When Cs2I6InLi (P4/mmm, #123) (at a pressure of 0.5 GPa) is calculated with DFT-PBEsol (remark: doubtful), the density of states within about 0.2 eV of the Fermi energy is 0.165 states/eV per atom.
When As6SbSn5 (Cm, #8) (biaxial ε∥ = +0.5%, (100) plane) is calculated with PBE+D3(BJ), the density of states within about 0.4 eV of the Fermi energy is 0.389 states/eV per atom.
We ran DFT-PBEsol on Ge3Sn (P-4m2, #115) and found that its atomic volume is 25.7 Å³ per atom.
We ran DFT (r2SCAN) on RbTiOSe (Pmm2) and found that its net spin moment is 0.25 μ_B/atom.
We ran PBE+D3(BJ) on Ca2Hg3Sn (R-3m, #166) and found that its calculated energy band gap is 0.00 eV.
When LiNbO3-type MgTiO3 (R3c) is calculated with DFT-PBEsol, the calculated energy band gap is 3.42 eV. When MgTiO3 (R-3) is measured, the band gap is 3.7 eV (298 K).
When GaK2Li3O4 (P21/c, #14) (biaxial ε∥ = -1.6%, (001) plane) is calculated with PET-OMat-S+D3(BJ) (machine-learned potential), the atomic volume is 11.9 Å³ per atom.
We ran DFT-PBEsol on CuAl2-type FeSn2 (FM spin arrangement) and found that its net spin moment is 0.47 μ_B/atom.
We ran PET-OMat-S (machine-learned potential) on B2HfTi (Pmc21, #26) and found that its arithmetic mean of the Voigt and Reuss shear moduli is 159.2 GPa and its Hill-averaged Young's modulus is 374.3 GPa.
When Br3Cl3Cs2Tl2 (Fmm2, #42) (+1.6% strain along the [010] axis, no transverse cell relaxation) is calculated with MACE-MPA-0 (machine-learned potential), the E_strain is 0.740 meV per atom and the σ (uniaxial, tension positive) is 0.365 GPa.
When OSr2Te (R-3m, #166) is calculated with DFT-PBE (remark: doubtful), the average electronic part of the relative permittivity is 5.883.
When CdCl6Pb2 (P3m1, #156) is calculated with DFT (r2SCAN), the calculated energy band gap is 3.25 eV.
When SnGe3Si2N8 (Pm) (+0.8% uniaxial strain along [100]) is calculated with mBJ, the CBM effective mass is 0.36 m_0.
We ran RPBE on LaBi3 (Pm-3m) and found that its atomic volume is 32.6 Å³ per atom.
When CCo2Mn6N (P4/mmm, #123) is calculated with PET-OMat-S (machine-learned potential), the arithmetic mean of the Voigt and Reuss shear moduli is 57.98 GPa, the Hill-averaged Young's modulus is 148.2 GPa, the elastic modulus C11 is 221.9 GPa, the elastic modulus C12 is 51.48 GPa, the elastic modulus C13 is 55.71 GPa and the elastic modulus C33 is 233.9 GPa.
When galena (PbS) (Fm-3m) is calculated with PET-MAD-S 1.6 (machine-learned potential), the atomic volume is 26.8 Å³ per atom. In the lab, PbS (Fm-3m) shows a volume of 26.06 Å³/atom (250 K, diffraction).
We ran rVV10 on Ge4SSe2Te (Pm, #6) and found that its atomic volume is 25.7 Å³ per atom.
When Au (Im-3m, #229) is calculated with DFT (LDA), the density of states within about 0.2 eV of the Fermi energy is 0.299 states/eV per atom and the avg. Fermi velocity vF is 13.53 10⁵ m/s.
We ran DFT-PBEsol on a 2D sheet of AlS and found that its VBM depth below vacuum is 5.42 eV.
We ran DFT-PBEsol on PRu2 (P-62m, #189) and found that its density of states within about 0.2 eV of the Fermi energy is 0.925 states/eV per atom.
We ran MACE-MPA-0 (machine-learned potential) on KNa2AgO2 (I4mm) and found that its heat of formation is -1.09 eV per atom.
When Ga2SeTe (P-6m2, #187) (P-6m2 ordered phase, 5% dissimilar pairs) is calculated with vdW-DF-C09, the harmonic mean of the directional hole effective masses is 0.126 m_0.
We ran DFT (r2SCAN) on RuTeTi (F-43m, #216) (biaxial ε∥ = +4.5%, (111) plane) and found that its a-axis lattice constant is 6.209 Å, its D_calc is 7.710 g/cc, its mean nearest-neighbour (NN) spacing is 2.556 Å, its shortest Ru–neighbor distance in the first coordination shell is 2.509 Å, its maximum distance from Ru to its first-shell neighbors is 2.746 Å and its out-of-plane strain normal to (111) is -4.160 %.
We ran SevenNet-0+D3(BJ) (machine-learned potential) on KO3RbSn2 (R-3m, #166) (biaxial ε∥ = -0.5%, (0001) plane) (remark: without LO-TO splitting) and found that its maximum zone-center phonon frequency (no LO-TO splitting) is 619 1/cm.